First-principles data

* velikite (Cu₂HgSnS₄): hybrid DFT (HSE06) theoretical widest gap near the Fermi level 0.794 eV, theoretical gap between filled and empty levels 0.794 eV [measured: band gap 0.83 eV (powder, UV/Vis/NIR diffuse reflectance)]
* α′-gallium sesquisulfide (Cc, No. 9), substitutional Cd impurity at the Ga site (Cd_{Ga}) (site 2 of 2), 1/12 substitution: hybrid DFT (HSE06) (remark: doubtful) theoretical widest gap near the Fermi level 2.026 eV, net spin moment of the cell 0.000 μB, largest spin moment on one atom 0.217 μB [measured: undoped Ga2S3 (α, monoclinic, Cc): optical gap 3.44 eV]
* alpha-lead monoxide (P4/nmm, No. 129): vdW-DF3-opt2 theoretical widest gap near the Fermi level 1.294 eV, theoretical gap between filled and empty levels 1.294 eV [measured: band gap 1.9 eV (litharge (α, tetragonal))]
* InGaAl₄Sb₆ (Pm, No. 6), neutral In antisite on the Sb site (In_{Sb}) (site 6 of 6), cell size N_atoms = 48: WC theoretical widest gap near the Fermi level 0.447 eV, theoretical gap between filled and empty levels 0.000 eV
* MgZn₅SeTe₅ (P3m1, No. 156): DFT-PBEsol theoretical widest gap near the Fermi level 1.271 eV, theoretical gap between filled and empty levels 1.271 eV
* ordered Pb₂SnSe₁.₅Te₁.₅ (P1, No. 1), neutral Cu interstitial (Cuᵢ), cell size N_atoms = 24: hybrid DFT (HSE06) theoretical widest gap near the Fermi level 0.399 eV, theoretical gap between filled and empty levels 0.000 eV
* LaAlO3 (Imma), Ga substituting for Al, 1 in 12: DFT (r2SCAN) theoretical widest gap near the Fermi level 4.261 eV, theoretical gap between filled and empty levels 4.261 eV [measured: undoped LaAlO3 (amorphous): band gap 5.6 eV]
* BaTaRhO6 (P312): HISS (remark: doubtful) theoretical widest gap near the Fermi level 1.846 eV
* Mg2HfO4 (I41/amd): r2SCAN+SOC theoretical widest gap near the Fermi level 5.216 eV, theoretical gap between filled and empty levels 5.216 eV
* AuGaTe2 (I-42d), neutral Au vacancy, 32-atom cell: hybrid DFT (HSE06) theoretical widest gap near the Fermi level 0.539 eV, theoretical gap between filled and empty levels 0.000 eV
* Pb₃Ti₂SnO₉ (Pmm2, No. 25), substitutional S impurity at the O site (S_{O}) (site 6 of 6), 1/18 substitution: GW (G0W0 from r2SCAN) theoretical widest gap near the Fermi level 3.146 eV, theoretical gap between filled and empty levels 3.146 eV
* CsAgCdTe₂ (I4̄m2, No. 119): hybrid DFT (HSE06) theoretical widest gap near the Fermi level 1.783 eV, theoretical gap between filled and empty levels 1.783 eV
* Mg2Cd3Se3Te2 (Cm), neutral Cd-on-Te antisite (next to 1 Cd and 3 Mg), 30-atom cell: hybrid DFT (HSE06) (remark: doubtful: a hybrid seldom loses a moment, so this one has probably kept a false state from its start) theoretical widest gap near the Fermi level 0.705 eV, theoretical gap between filled and empty levels 0.214 eV, net spin moment of the cell 0.000 μB, largest spin moment on one atom 0.046 μB
* triclinic hilgardite (Ca₂H₂B₅O₁₀Cl) (P1, No. 1), neutral vacancy on the O sublattice (V_{O}) (site 5 of 10), cell size N_atoms = 40: hybrid DFT (HSE06) theoretical widest gap near the Fermi level 5.692 eV, theoretical gap between filled and empty levels 5.692 eV
* H₈CdCuO₄Cl₄ (P1̄, No. 2): BEEF-vdW theoretical widest gap near the Fermi level 2.515 eV, theoretical gap between filled and empty levels 0.852 eV
* alpha-FeSO4 (Cmcm), neutral Fe-on-S antisite, 36-atom cell: hybrid DFT (HSE06) (remark: doubtful: the result may owe much to the strain of another method's geometry) theoretical widest gap near the Fermi level 0.831 eV, theoretical gap between filled and empty levels 0.387 eV
* RbTlClBr (P4/mmm, No. 123): hybrid DFT (HSE06) theoretical widest gap near the Fermi level 3.714 eV, theoretical gap between filled and empty levels 3.714 eV
* K2SnZrSe4 (P2/m), neutral Se vacancy (next to 3 K, 1 Sn and 2 Zr), 32-atom cell: vdW-DF2 (remark: doubtful: the moment doesn't fit the electron count, so bands are partly filled on this k-mesh) theoretical widest gap near the Fermi level 0.285 eV, theoretical gap between filled and empty levels 0.000 eV
* SnGeSi₁₂ (R3m, No. 160), neutral O interstitial (Oᵢ), cell size N_atoms = 56: r2SCAN0 theoretical widest gap near the Fermi level 1.125 eV, theoretical gap between filled and empty levels 1.125 eV
* AgHg₂AlSe₄ (I4̄2m, No. 121), substitutional In impurity at the Hg site (In_{Hg}), 1/8 substitution: hybrid DFT (HSE06) theoretical widest gap near the Fermi level 0.867 eV, theoretical gap between filled and empty levels 0.000 eV
* Ag₃NO₃Se (R3c, No. 161): HLE17 theoretical widest gap near the Fermi level 1.242 eV, theoretical gap between filled and empty levels 1.242 eV
* CaScAsO (Pmma, No. 51): HISS theoretical widest gap near the Fermi level 0.824 eV, theoretical gap between filled and empty levels 0.824 eV
* Ag₈Te₂₃SI₈ (P1, No. 1): SCAN theoretical widest gap near the Fermi level 1.303 eV, theoretical gap between filled and empty levels 1.303 eV
* ordered In₀.₆₂₅Al₀.₃₇₅Sb (Amm2, No. 38), substitutional P impurity at the Sb site (P_{Sb}) (site 4 of 6), 1/16 substitution: B3PW91 theoretical widest gap near the Fermi level 1.156 eV, theoretical gap between filled and empty levels 1.156 eV